Task: estimate the GGA-PBEsol result for CaMg2Te3 (C2/m).
Answer: volume 27.5 Å³/atom

Task: estimate the LDA result for Br6GeK2Pb (R3) (under 6 GPa pressure).
Answer: volume 26.1 Å³/atom

Task: estimate the GGA-PBEsol result for MnP-type NiSi (Pnma) (-3% uniaxial strain along [001]).
Answer: volume 11.7 Å³/atom
In the lab, unstrained NiSi (Pnma) shows a volume of 12.15 Å³/atom (diffraction).

Task: estimate the HSE06 result for 1T-PtTe2 (-2.4% (0001) biaxial strain).
Answer: volume 26.7 Å³/atom
As measured, unstrained PtTe2 (P-3m1) has a volume of 24.43 Å³/atom (diffraction).

Q: What does r²SCAN give for 8H-CSi (-1.5% uniaxial strain parallel to [1-100])?
A: The volume is 10.2 Å³/atom.
Measurements on unstrained CSi (8-layer polytype, P63mc) find a volume of 10.34 Å³/atom (diffraction).

Task: estimate the GGA-PBEsol result for TaFe4Pd (F-43m).
Answer: volume 12.2 Å³/atom

Q: What does HISS give for Li2RhIn (F-43m)?
A: The volume is 15.3 Å³/atom.

Q: What does HSE06 give for AlRh2Ni (P4/mmm) (remark: doubtful: a missing or small moment may come from starting with too little spin, or none)?
A: The volume is 12.6 Å³/atom.